Calculated properties

According to DFT-PBEsol, double perovskite Cs₂LiLuCl₆ has a theoretical band gap of 5.17 eV.
According to DFT-HSE06, Cs₂MgGeTe₄ (space group I4̄2m) has a theoretical band gap of 1.75 eV.
At the DD-r2SCANH+SOC level, Cs4Zn4As3P (space group Imm2) shows a theoretical band gap of 1.24 eV.
According to evGW0@r2SCAN, magnesium cadmium sulfide (MgCdS₂) (space group R3m) (+1% uniaxial strain along [0001], other dimensions held) has a theoretical band gap of 3.43 eV.
According to SCAN, zinc-blende InSb (space group F4̄3m) (+3.6% uniaxial strain along [110]) (remark: doubtful: the gap is so narrow that the bands may be crossed or inverted) has a theoretical band gap of 0.03 eV. Experimentally, unstrained InSb (zinc blende, F-43m) has a band gap of 0.24 eV.
At the DD-r2SCANH level, Ge₂As₂S₅ (space group P3̄m1) shows a theoretical band gap of 0.76 eV.
At the TASK level, RbNaLi2Se2 (space group P4mm) (on the lattice of RbNaLi2S2) shows a theoretical band gap of 4.64 eV.
According to DFT-HSE06, Ti₂RuPtGa₂ intermetallic (space group P6̄m2) has a theoretical band gap of 0.00 eV.
According to DFT-r2SCAN, barium iridium phosphide (BaIr₂P₂) (space group I4/mmm) (on the lattice of BaIr2As2) has a theoretical band gap of 0.00 eV.
At the DD-r2SCANH level, Na₂ScO₆Cl (space group R3̄) shows a theoretical band gap of 4.21 eV.
According to PBEsol+SOC, FrLuTe2 (space group P63/mmc) has a theoretical band gap of 0.93 eV.
At the DFT-HSE06 level, zirconium titanium nitride (ZrTiN₂) (space group Pmmn) shows a theoretical band gap of 0.00 eV.
According to DFT-HSE06, Ti₄WCo₃ intermetallic (space group P4/mmm) has a theoretical band gap of 0.00 eV.
At the DFT-PBEsol level, Y₂In intermetallic (space group P6₃/mmc) (-1.2% uniaxial strain along [1-100]) shows a theoretical band gap of 0.00 eV.
According to DFT-HSE06, YScCu₂O₂Te₂ (space group P4mm) (on the lattice of YScCu2O2Se2) has a theoretical band gap of 1.61 eV.
At the DFT-HSE06 level, MnZnP₂O₇ (space group C2) shows a theoretical band gap of 4.51 eV.